compound, symmetry, system, theory, remark, result, measured
ZnNi3O4, R-3m, -, PBEsol+U, -, maximum spin magnetic moment on a single atom 1.704 μ_B, -
Al4As2PSb, "Pm, No. 6", +1.5% axial strain in the [001] direction, PET-MAD-S 1.6 (machine-learned potential), without LO-TO splitting, highest Γ-point phonon frequency 390 cm-1, -
BGeLiO4, "I-4, No. 82", +1.2% biaxial strain parallel to (001), GGA-PBEsol, -, lowest optical-branch frequency at the BZ center (negative for an imaginary mode) 229.6 cm-1, -
CrN2Ti, "P3m1, No. 156", -, r2SCAN+rVV10, -, DOS within ~0.2 eV of E_F 0.563 states/eV per atom; mean Fermi speed 3.553 10⁵ m/s; spin polarisation near the Fermi level 6.28 %; maximum spin magnetic moment on a single atom 2.671 μ_B, -
CdHg2Te5Zn2, "Imm2, No. 44", +1.5% axial strain in the [100] direction, GGA-PBEsol, -, longest center-to-vertex distance in the Zn coordination polyhedron 2.673 angstrom; average lateral strain -0.481 %, -
spinel cobalt rhodite, -, -1% biaxial strain parallel to (001), GGA-PBEsol, -, calculated bandgap 0.2 eV, -
AuGe2SbTe5, "P3m1, No. 156", +2% biaxial strain parallel to (0001), GGA-PBE, -, cell volume per atom 28 Å^3/atom, -
C2SiTa, "P3m1, No. 156", "P3m1 configuration, 12% heteroatomic pairs", RPBE, doubtful: it includes the strain energy of another functional's geometry, enthalpy of formation -0.1 eV per atom, -
Ga2Se2Te, "R-3m, No. 166", -, rVV10, -, elastic modulus C33 38.94 GPa; elastic modulus C44 2.95 GPa, -
ZrTi5N6, C2/m, +0.5% uniaxial strain along [100], GGA-PBE, -, DOS within ~0.4 eV of E_F 0.413 states/eV per atom; strain energy per atom 0.312 meV/atom; uniaxial normal stress (compression negative) 1.971 GPa, -
CoNiW2, "P4/mmm, No. 123", -, PET-OMat-S (machine-learned potential), not the ground state, enthalpy of formation 0.2 eV per atom, -
CMoNb, "P4/nmm, No. 129", -, GGA-PBEsol, -, cell volume per atom 13 Å^3/atom, -
HgGaO2, Cmmm, -, GGA-PBE, -, ρ 6.912 g/cm3; average nearest-neighbor distance 1.998 angstrom; length of lattice vector a 8.754 angstrom; unit cell dimension b 10.43 angstrom; c 3.183 angstrom; avg. NN distance at the Hg site (4 neighbors) 2.619 angstrom, -
Co2O4PbPd, "P2/m, No. 10", -, GGA-PBEsol, doubtful, DOS within ~0.2 eV of E_F 0.308 states/eV per atom, -
ordered Cd0.5Zn0.5Se, "P-4m2, No. 115", -, PBE+D4+SOC, -, calculated E_g (direct) 0.688 eV, "Cd0.5Zn0.5Se (alloy, F-43m): band gap 2.1 eV (experimental value quoted from Adachi's 2009 compilation)"
TiSn2Se6, R-3, -1.5% biaxial strain in the (0001) plane, LDA, -, DOS within ~0.2 eV of E_F 0.470 states/eV per atom; strain energy per atom 3.223 meV/atom; avg. in-plane stress (+ = tension) -1.491 GPa, -